First-principles data

Task: estimate the DFT (r2SCAN) result for ScNi4As2 in P4_2/mnm.
Answer: net moment 0.00 μB/atom

Task: estimate the DFT (r2SCAN) result for Ti4Mn2Si5 in Ibam.
Answer: energy of formation -0.67 eV/atom

Task: estimate the r2SCAN with the coupling to phonons result for Pt3Ga7 in Im-3m.
Answer: Sommerfeld coefficient γ in r2SCAN 6.79 mJ/(mol K²)

Q: What does DFT (r2SCAN) give for Au5ZnIn in Cmcm?
A: The density is 15.24 g/cm³, the energy above competing phases is 23 meV/atom, the cohesive energy is 3.14 eV/atom and the states at Fermi level is 0.25 per eV per atom.

Task: estimate the linear response in r2SCAN result for RbAg3Al2 in Cmcm.
Answer: electron-phonon coupling λ 0.25

Q: What does DFT (r2SCAN) give for Cu3V4O12 in Im-3?
A: The mean ε2 of the transitions between bands from 800 to 2500 nm is 11.7, the mean absorption of a small sphere in water from 700 to 1350 nm is 7.3 μm² per μm³ and the mean absorption of a small sphere in water from 400 to 700 nm is 16.3 μm² per μm³.

Q: What does AMSET without the carriers' screening of phonons (r2SCAN's bands fitted to HSE06's, with spin-orbit coupling) give for RhTe6I3 in R-3c?
A: The share of polar phonons in the pure crystal's scattering of holes at 600 K is 82 %, the ratio of the best axis's peak power factor with holes at 600 K by AMSET to the worst axis's at that doping is 3.4, the peak power factor with holes at 600 K by AMSET along the best axis is 25.0 μW/(cm K²), the conductivity with 10¹⁹ holes per cm³ at 600 K by AMSET is 18 S/cm and the mobility with 10¹⁹ holes per cm³ at 600 K by AMSET is 11 cm²/(V s).

Q: What does r2SCAN+U, with HSE06's ε∞ give for Li5Fe3Sb2O10 in P1?
A: The static permittivity is 19.2.

Q: What does DFT (r2SCAN) give for TlErS2 in R-3m?
A: The volume is 25.6 Å³/atom.
In the lab, it shows a volume of 25.43 Å³/atom (diffraction).

Task: estimate the r2SCAN+rVV10 result for the (01-12) surface of Ba3In4O9 in R32.
Answer: surface energy 1.01 J/m2

Q: What does DFT (r2SCAN) give for Bi3InTa4O16 in P1?
A: The density is 9.06 g/cm³, the energy above competing phases is 29 meV/atom and the cohesive energy is 6.05 eV/atom.

Q: What does DFT (r2SCAN) give for TiP-type HfAs in P6_3/mmc?
A: The density is 10.65 g/cm³, the energy above competing phases is -192 meV/atom, the cohesive energy is 5.77 eV/atom and the states at Fermi level is 0.29 per eV per atom.

Task: estimate the DFT (r2SCAN) result for YRhSn in P-62m.
Answer: energy of formation -0.95 eV/atom

Q: What does r2SCAN, with independent particles give for MnNi7 in Fm-3m (gap: HSE06, wavelength: 230, period: 100, width: 30, height: 150)?
A: The film's refractive index n at 230 nm is 1.76 and the film's extinction coefficient k at 230 nm is 2.16.

Task: estimate the Boltzmann equation in r2SCAN result for ZrGe2O6 in P-31m.
Answer: share of the lattice thermal conductivity that is tunnelling between modes at 300 K by the Boltzmann equation in r2SCAN 3.00 %, ratio of the best direction's lattice thermal conductivity to the worst's at 300 K by the Boltzmann equation in r2SCAN 1.12, lattice thermal conductivity in its worst direction at 300 K by the Boltzmann equation in r2SCAN 15.90 W/(m K), mean width of the phonons, as a share of their frequency, in r2SCAN at 300 K 1.2 % and mean lattice thermal conductivity at 300 K by the Boltzmann equation in r2SCAN 17.13 W/(m K)

Task: estimate the r2SCAN, with independent particles result for PuIn2Sb in P4/mmm.
Answer: film's extinction coefficient k at 365 nm 3.05 and film's refractive index n at 365 nm 1.97